At the r2SCAN+U level, LiNiO2 (C2/m, #12) (remark: the magnetic order is undecided) shows a largest atomic moment of 0.94 μB, a magnetisation of 0.12 T and a lead of parallel spins over the best other order of -59 meV per magnetic atom.
At the r2SCAN level, MnS8V4 (F-43m, #216) shows a largest atomic moment of 3.99 μB, a magnetisation of 0.54 T and a lead of parallel spins over the best other order of 21 meV per magnetic atom.
According to r2SCAN+U, O4VW (P21/c, #14) has a largest atomic moment of 1.57 μB, a magnetisation of 0.53 T, a size of the spin polarisation at Fermi level of 100 % and a lead of parallel spins over the best other order of 9 meV per magnetic atom.
According to r2SCAN, AlO4Re (I-4m2, #119) has a largest atomic moment of 0.75 μB, a magnetisation of 0.00 T, a size of the spin polarisation at Fermi level of 0.00 % and a lead of parallel spins over the best other order of -6 meV per magnetic atom.
According to r2SCAN, CaNi2Y2 (R-3m, #166) has a largest atomic moment of 0.26 μB, a magnetisation of 0.00 T, a size of the spin polarisation at Fermi level of 0.00 % and a lead of parallel spins over the best other order of -7.3 meV per magnetic atom.
At the r2SCAN level, FeIr5 (Cmmm, #65) shows a largest atomic moment of 3.19 μB, a magnetisation of 0.00 T, a size of the spin polarisation at Fermi level of 0.00 % and a lead of parallel spins over the best other order of -102 meV per magnetic atom.
According to r2SCAN, Al2B2Fe3 (P2/m, #10) has a largest atomic moment of 1.84 μB, a magnetisation of 0.00 T, a size of the spin polarisation at Fermi level of 0.00 % and a lead of parallel spins over the best other order of -67 meV per magnetic atom.
At the r2SCAN level, BaFe2OS2 (Pmmn) shows a largest atomic moment of 2.94 μB, a magnetisation of 0.00 T and a lead of parallel spins over the best other order of -96 meV per magnetic atom. Experimentally, it has an ordered moment of 3.17 μB (for Fe, 1.8 K, neutron powder diffraction).
According to r2SCAN, MoNb2Se6V (P63/mcm, #193) has a largest atomic moment of 2.41 μB, a magnetisation of 0.17 T and a lead of parallel spins over the best other order of 2.9 meV per magnetic atom.
According to r2SCAN, B4CoFeMnNi (Pm, #6) has a largest atomic moment of 2.11 μB, a magnetisation of 0.00 T, a size of the spin polarisation at Fermi level of 0.00 % and a lead of parallel spins over the best other order of -39.4 meV per magnetic atom.
At the r2SCAN level, Eu3Ag2In9 (Immm) (remark: the magnetic order is undecided) shows a largest atomic moment of 6.94 μB, a magnetisation of 0.00 T, a size of the spin polarisation at Fermi level of 0.00 % and a lead of parallel spins over the best other order of -3 meV per magnetic atom.
According to r2SCAN, Co2Ge2K (I4/mmm, #139) has a largest atomic moment of 0.73 μB, a magnetisation of 0.00 T, a size of the spin polarisation at Fermi level of 0.00 % and a lead of parallel spins over the best other order of -5 meV per magnetic atom.
According to r2SCAN, Co4PtGa5 (P4/m) has a largest atomic moment of 0.97 μB, a magnetisation of 0.00 T, a size of the spin polarisation at Fermi level of 0.00 % and a lead of parallel spins over the best other order of -10 meV per magnetic atom.
At the r2SCAN level, Al3La4 (I4/mmm, #139) (remark: the magnetic order is undecided) shows a largest atomic moment of 0.17 μB, a magnetisation of 0.00 T, a size of the spin polarisation at Fermi level of 0.00 % and a lead of parallel spins over the best other order of -1 meV per magnetic atom.
At the r2SCAN level, Ba2InS6U (P21/c, #14) shows a largest atomic moment of 1.20 μB, a magnetisation of 0.00 T and a lead of parallel spins over the best other order of -4 meV per magnetic atom.
At the r2SCAN level, Al3MnRu (I4mm, #107) shows a largest atomic moment of 3.07 μB, a magnetisation of 0.00 T, a size of the spin polarisation at Fermi level of 0.00 % and a lead of parallel spins over the best other order of -13.4 meV per magnetic atom.
At the r2SCAN+U level, CoGeO3 (C2/c) shows a largest atomic moment of 2.62 μB, a magnetisation of 0.00 T and a lead of parallel spins over the best other order of -4 meV per magnetic atom. When CoGeO3 (C2/c) is measured, the ordered moment is 4.39 μB (single crystal, for Co, 3 K, single-crystal neutron diffraction).
According to r2SCAN+U, Fe3H6NaO14S2 (C2, #5) has a largest atomic moment of 4.04 μB, a magnetisation of 0.00 T and a lead of parallel spins over the best other order of -76 meV per magnetic atom.
At the r2SCAN level, B6GdRuZn (Pbam, #55) (remark: the magnetic order is undecided) shows a largest atomic moment of 6.93 μB, a magnetisation of 0.00 T and a lead of parallel spins over the best other order of 0.0 meV per magnetic atom.
At the r2SCAN level, Co3Sn4Ge3 (Im-3m) (remark: the magnetic order is undecided) shows a largest atomic moment of 0.26 μB, a magnetisation of 0.00 T, a size of the spin polarisation at Fermi level of 0.00 % and a lead of parallel spins over the best other order of 0.0 meV per magnetic atom.
According to r2SCAN, C15 GdFe2 (Fd-3m) has a largest atomic moment of 7.62 μB, a magnetisation of 0.78 T, a size of the spin polarisation at Fermi level of 60 % and a lead of parallel spins over the best other order of -206 meV per magnetic atom. Experiment gives it a saturation magnetisation of 0.51 T (MgCu2 type, 298 K).
According to r2SCAN+U, CrO6TeY (P-31c, #163) has a largest atomic moment of 2.42 μB, a magnetisation of 0.00 T and a lead of parallel spins over the best other order of -5 meV per magnetic atom.
According to r2SCAN, Al4FeV (P4/mmm, #123) has a largest atomic moment of 1.88 μB, a magnetisation of 0.00 T, a size of the spin polarisation at Fermi level of 0.00 % and a lead of parallel spins over the best other order of -130 meV per magnetic atom.
According to r2SCAN+U, CaFe2Na3O12P3 (C2/c, #15) has a largest atomic moment of 3.44 μB, a magnetisation of 0.00 T and a lead of parallel spins over the best other order of -4 meV per magnetic atom.
At the r2SCAN level, BaCoN (Pnma, #62) shows a largest atomic moment of 1.54 μB and a magnetisation of 0.00 T.
At the r2SCAN level, Ni2O4Tl (Fd-3m, #227) (remark: the magnetic order is undecided) shows a largest atomic moment of 1.60 μB, a magnetisation of 0.00 T, a size of the spin polarisation at Fermi level of 0.00 % and a lead of parallel spins over the best other order of -1 meV per magnetic atom.
According to r2SCAN+U, O12Si2W3 (C2/c, #15) has a largest atomic moment of 0.40 μB, a magnetisation of 0.00 T and a lead of parallel spins over the best other order of -10 meV per magnetic atom.
At the r2SCAN level, CoGa2GeLi2Mn3Ni3 (Imm2, #44) shows a largest atomic moment of 3.60 μB, a magnetisation of 1.01 T, a size of the spin polarisation at Fermi level of 0.00 % and a lead of parallel spins over the best other order of 54.3 meV per magnetic atom.
According to r2SCAN, Ca2Ta2O6F (Fd-3m) has a largest atomic moment of 0.17 μB, a magnetisation of 0.08 T, a size of the spin polarisation at Fermi level of 83 % and a lead of parallel spins over the best other order of 19 meV per magnetic atom.
According to r2SCAN, BaLa2MnS4Se (I4/mcm, #140) has a largest atomic moment of 4.01 μB, a magnetisation of 0.00 T and a lead of parallel spins over the best other order of -25 meV per magnetic atom.
According to r2SCAN, YFeCoSi2 (I-4m2) has a largest atomic moment of 0.80 μB, a magnetisation of 0.04 T and a size of the spin polarisation at Fermi level of 11 %.
At the r2SCAN level, Co5Ga8 (P4/mmm) shows a largest atomic moment of 1.00 μB, a magnetisation of 0.00 T, a size of the spin polarisation at Fermi level of 0.00 % and a lead of parallel spins over the best other order of -27 meV per magnetic atom.